PET-OMat-S (machine-learned potential) run on WMoN2 (Pnnm), -1.6% biaxial strain in the (001) plane finished: volume per atom = 10 A^3/atom
SevenNet-l3i5 (machine-learned potential) run on KSn4P3O12 (R3c), under biaxial strain of -2.4% in the (0001) plane (remark: doubtful: this method may have relaxed the cell to another structure than the given one) finished: energy relative to the unstrained structure = 2.067 meV per atom, average in-plane normal stress (+ tensile, − compressive) = -0.711 GPa
GGA-PBEsol run on BaSnZr2O6 (Amm2) (remark: doubtful) finished: harmonic average of the effective mass of holes over crystal directions = 2.835 m_e
EAM (force field) run on Fe2Pt3Pd3 (P-4m2) (remark: without LO-TO splitting) finished: highest phonon wavenumber at q = 0 (without LO–TO splitting) = 222 cm⁻¹
r²SCAN run on BaAl2TiO6 (R32) finished: conduction-band effective mass = 1.07 m_e
PBE+D3(BJ) run on ordered TaS0.75Se1.25 (Pm), under biaxial strain of +0.5% in the (001) plane finished: energy relative to the unstrained structure = 0.543 meV per atom, average in-plane normal stress (+ tensile, − compressive) = 1.088 GPa
MACE-MPA-0 (machine-learned potential) run on HfZrSi2O8 (C222) finished: volume per atom = 12 A^3/atom
GGA-PBEsol run on Mg4VN4 (P-43m), spins ferromagnetic finished: magnetic moment = 0.1 μB per atom
GGA-PBEsol run on LaYV2O6 (Pmn21), +1.5% shear strain between [001] and [100] finished: electronic density of states near the Fermi level (within about 0.4 eV) = 0.483 states/eV per atom, near-EF spin polarization = 94.08 %, maximum site-projected spin moment = 1.748 μ_B, energy relative to the unstrained structure = 0.590 meV per atom, σ_shear = 1.105 GPa
r²SCAN run on Y4Hf3MnO14 (R-3m) finished: magnetic moment = 0.1 μB per atom
RPBE run on TiHf2VO8 (P2) finished: calculated energy gap = 0.0 eV
optB88-vdW run on TaC (R3m) finished: volume per atom = 13 A^3/atom; vs experiment: TaC (Fm-3m): volume 11.04 Å³/atom (diffraction)